Simulation summary

Formula, Space group, Case, experiment, Method, Remark, Computed band gap [eV]
(110)-oriented tetragonal ZrPdAg surface, I4mm, 7.4-Å-thick slab, -, rev-vdW-DF2, -, 0.0
monoclinic Cu2TiTe3, P21/m, "2D slab, 1-layer slab", -, HSE12s, doubtful, 0.5
monoclinic Ga3P2Sb, Cm, -, "Ga3P2Sb (alloy, F-43m): band gap = 1.7 eV (film, spectroscopic ellipsometry)", hybrid DFT (HSE06), -, 0.9
(10-10)-oriented hexagonal PdNi5 surface, P-62m, 3.8-Å-thick slab, -, hybrid DFT (HSE06), -, 0.0
La4AgAl, P4/mmm, "(110) surface, 8.2 Å film", -, hybrid DFT (HSE06), -, 0.0
(010)-oriented orthorhombic Sc5HfZn6 surface, Cmmm, 7.0-Å-thick slab, -, hybrid DFT (HSE06), -, 0.0
orthorhombic VOCl, Pmmn, -, band gap = 2.0 eV (bulk), hybrid DFT (HSE06), -, 2.4
(100)-oriented orthorhombic WP2 surface, Cmc21, 7.9-Å-thick slab, "bulk WP2 (Cmc21): band gap = 0 eV (a metal, no gap)", GAM, -, 0.0
(11-20)-oriented trigonal Rb2LiCoCl6 surface, P-3m1, 10.3-Å-thick slab, -, vdW-DF3-opt2, -, 0.8
(100)-oriented tetragonal K2LiScCl6 surface, I4/m, 6.9-Å-thick slab, -, hybrid DFT (HSE06), -, 5.6
(100)-oriented triclinic Sc3AuO6 surface, P-1, 9.6-Å-thick slab, -, DFT (r2SCAN), -, 2.4
ThSe, Pm-3m, -, "ThSe (Fm-3m): band gap = 0 eV (a metal, no gap)", HSEsol, -, 0.0
(110)-oriented cubic CsLiSeO4 surface, F-43m, 5.8-Å-thick slab, -, DFT-PBEsol, -, 4.2
HfNbCSn, -, "(10-10) surface slab, approx. thickness 8 Å, Al instead of the outermost Sn", -, DFT-PBEsol, -, 0.0
Ca2Ta2O7, C2/m, "(110) surface, 5.4 Å film", -, hybrid DFT (HSE06), -, 5.4
(11-20)-oriented trigonal KMnSbI6 surface, P312, 7.6-Å-thick slab, -, HISS, -, 3.5